First-principles data

In the lab, unstrained BaZr0.5Sn0.5O3 (alloy, Pm-3m) shows a band gap of 4.2 eV (UV-vis diffuse reflectance at room temperature). DFT (PBE) gives tetragonal SnZrBa$_2$O$_6$ (space group P4/mmm, tetragonal) (uniaxial [110] strain of +2%) a calculated minimum direct band gap of 3.532 eV. DFT (r2SCAN) predicts that tetragonal LiTlOS (space group P4/nmm, tetragonal) (remark: doubtful: it includes the strain energy of another functional's geometry) has an enthalpy of formation of -0.7 eV per atom. revPBE predicts that orthorhombic CoPdSi (space group Amm2, orthorhombic) (remark: doubtful: it includes the strain energy of another functional's geometry) has an enthalpy of formation of -0.3 eV per atom. DFT (PBE) gives hexagonal MoTiN$_2$ (space group P$\bar{6}$m2, hexagonal) a volume per atom of 10 Å³/atom. DFT (PBEsol) predicts that orthorhombic Sn$_2$GeSiO$_8$ (space group Cmm2, orthorhombic) has a hole conductivity effective mass (directional harmonic mean) of 1.480 m0. optB88-vdW predicts that Mn2RuCoGe2 (space group P-6m2) (remark: doubtful: it includes the strain energy of another functional's geometry) has an enthalpy of formation of 0.0 eV per atom. DFT (PBEsol) gives HfMoN2 (space group P-3m1) (+1.6% biaxial strain in the (11-20) plane) a DOS near E$_F$ (about ±0.2 eV) of 0.279 states/eV per atom and a mean Fermi velocity ⟨v$_F$⟩ of 3.553 10⁵ m/s. HSE06@PBE predicts that monoclinic LaKSiS$_4$ (space group P2$_1$/m, monoclinic) ((001) biaxial strain, ε = +2.4%) has a calculated minimum direct band gap of 4.087 eV. Stillinger-Weber (force field) gives orthorhombic Cd$_4$SeTe$_3$ (space group Pmm2, orthorhombic) ((100) biaxial strain, ε = -4.5%) an E(ε) − E(0) of 34.37 meV atom⁻¹ and a mean in-plane stress (negative in compression) of -3.892 GPa. SevenNet-0 (machine-learned potential) predicts that orthorhombic W$_3$VTa$_2$ (space group Cmmm, orthorhombic) has an enthalpy of formation of -0.2 eV per atom. TPSS gives rhombohedral Ti$_2$CN (space group R$\bar{3}$m, rhombohedral) ((0001) biaxial strain, ε = +1%) a DOS near E$_F$ (about ±0.2 eV) of 0.331 states/eV per atom and a mean Fermi velocity ⟨v$_F$⟩ of 5.936 10⁵ m/s. DFT-LDA gives tetragonal NaPbO$_2$ (space group P4/mmm, tetragonal) a DOS near E$_F$ (about ±0.2 eV) of 0.180 states/eV per atom and a mean Fermi velocity ⟨v$_F$⟩ of 7.597 10⁵ m/s. DFT (PBEsol) predicts that orthorhombic Fe$_2$BaS$_3$ (space group Cmcm, orthorhombic) has an enthalpy of formation of -1.1 eV per atom. DFT-LDA gives trigonal Al$_5$InN$_6$ (space group P3m1, trigonal) a volume per atom of 11 Å³/atom. DFT (PBEsol) predicts that monoclinic CdBe$_3$O$_4$ (space group Pm, monoclinic) (+3% equibiaxial strain in (001), other strain components zero) has a mean nearest-neighbour (NN) spacing of 1.687 Å, a shortest Cd nearest-neighbour distance of 2.180 Å and a maximum distance from Cd to its first-shell neighbors of 2.213 Å. DFT (r2SCAN) gives trigonal MoTiCN (space group P3m1, trigonal) a calculated band gap of 0.0 eV. DFT (PBE) gives Fe2CoPt (space group Cmmm) (on the lattice of Fe2CoNi) a total magnetic moment per atom of 1.7 μB/atom. PET-MAD-S 1.6 (machine-learned potential) gives trigonal Al$_2$GaBAs$_4$ (space group P3m1, trigonal) a Hill shear modulus of 48.75 GPa, an E$_{VRH}$ of 121.0 GPa, a C$_{11}$ of 141.7 GPa, a C$_{12}$ of 48.64 GPa, a C$_{13}$ of 32.80 GPa and a C$_{33}$ of 192.5 GPa. Experiment gives PdBi (orthorhombic, Cmc21) a band gap of 0 eV (a metal, no gap). r²SCAN+rVV10 predicts that hexagonal PdBi (space group P6$_3$/mmc, hexagonal) has a calculated band gap of 0.0 eV. SevenNet-l3i5 (machine-learned potential) predicts that Sn3CO8 (space group Cmmm) has a lowest q = 0 optical phonon frequency ν$_{opt}$ (minus sign if imaginary) of -504.8 cm^-1. As measured, Rb2Se (Fm-3m) at ambient pressure has a volume of 42.97 Å³/atom (diffraction). DFT-LDA gives antifluorite rubidium selenide (space group Fm$\bar{3}$m, cubic) (1 GPa) a volume per atom of 37 Å³/atom. DFT (PBE) predicts that trigonal CrMo$_5$Ti$_2$N$_8$ (space group P3m1, trigonal) ((0001) biaxial strain, ε = +3%) has a volume per atom of 10 Å³/atom. r²SCAN+rVV10 predicts that trigonal Mo$_4$SSe$_4$Te$_3$ (space group P3m1, trigonal) ((0001) biaxial strain, ε = +3%) has a calculated band gap of 0.0 eV. DFT (PBE) gives InAl5P6 (space group P31m) a lowest q = 0 optical phonon frequency ν$_{opt}$ (minus sign if imaginary) of 85.68 cm^-1, a mean clamped-ion dielectric constant of 8.572, a n$_∞$ (orientational average) of 2.928 and a signed birefringence (n$_ε$ − n$_ω$) of 0.055. revPBE gives NbZr2CN2 (space group Immm) a calculated band gap of 0.0 eV. rev-vdW-DF2 predicts that Ti3Pt (space group Pm-3n) (+1.5% uniaxial strain along [111]) has a DOS near E$_F$ (about ±0.2 eV) of 1.229 states/eV per atom. PET-OMAD-S (machine-learned potential) gives orthorhombic Ti$_5$Hf$_3$N$_8$ (space group Pmmm, orthorhombic) (uniaxial [100] strain of +0.8%) a volume per atom of 10 Å³/atom. DFT (PBE) predicts that Ga2AlSb3 (space group I-4m2) (+0.75% shear strain between [110] and [001]) has an E(ε) − E(0) of 0.188 meV atom⁻¹ and a σ$_{shear}$ of 0.270 GPa. As measured, NiGe (Pnma) has a volume of 13.40 Å³/atom (diffraction). TPSS predicts that NiGe (space group Pm-3m) has a volume per atom of 13 Å³/atom. DFT (PBE) predicts that MnFePdNi5 (space group Amm2) (-3.6% uniaxial strain along [010]) has a total magnetic moment per atom of 1.2 μB/atom. DFT (PBE) gives hcp gold (space group P6$_3$/mmc, hexagonal) a lowest q = 0 optical phonon frequency ν$_{opt}$ (minus sign if imaginary) of 39.82 cm^-1. DFT (PBEsol) gives tetragonal AgRbO (space group P4/nmm, tetragonal) (remark: doubtful) a hole conductivity effective mass (directional harmonic mean) of 2.806 m0.